Computed values

AuYO2 in P4mm
functional: rev-vdW-DF2
atomic volume: 14.1 Å³/atom

rhombohedral antimony in R$\bar{3}$m, +1.5% biaxial strain in the (0001) plane
functional: PET-MAD-S 1.6 (machine-learned potential)
atomic volume: 32.1 Å³/atom
experimental value: unstrained Sb (R-3m): volume = 30.21 Å³/atom (299 K, diffraction)

cubic Ag1 Al3 in Pm$\bar{3}$m, on the lattice of CuAl3
functional: GGA-PBEsol
remark: without LO-TO splitting
maximum zone-center phonon frequency (no LO-TO splitting): 349 cm-1

monoclinic B5 Cr3 Mg4 in C2/m
functional: GGA-PBE
ΔH$_f$: 0.29 eV atom⁻¹

Hf3ZrO8 in Cmmm
functional: HSE06@PBE
calculated minimum direct band gap: 5.424 eV

rhombohedral HfGeO$_4$ (hafnium germanate) in R$\bar{3}$m
functional: SevenNet-l3i5 (machine-learned potential)
elastic stiffness coefficient c$_{11}$: 291.8 GPa
elastic stiffness coefficient c$_{12}$: 184.6 GPa
elastic stiffness coefficient c$_{13}$: 199.3 GPa
elastic stiffness coefficient c$_{33}$: 230.4 GPa
elastic stiffness coefficient c$_{44}$: 167.6 GPa

Tl2VF5 in Cmcm
functional: r²SCAN
largest local magnetic moment (spin contribution): 1.860 μ_B

Sr3Ru2O7 in I4/mmm, +1% uniaxial strain along [100]
functional: GGA-PBE
atomic volume: 13.5 Å³/atom
experimental value: unstrained Sr3Ru2O7 (I4/mmm): volume = 12.96 Å³/atom (diffraction)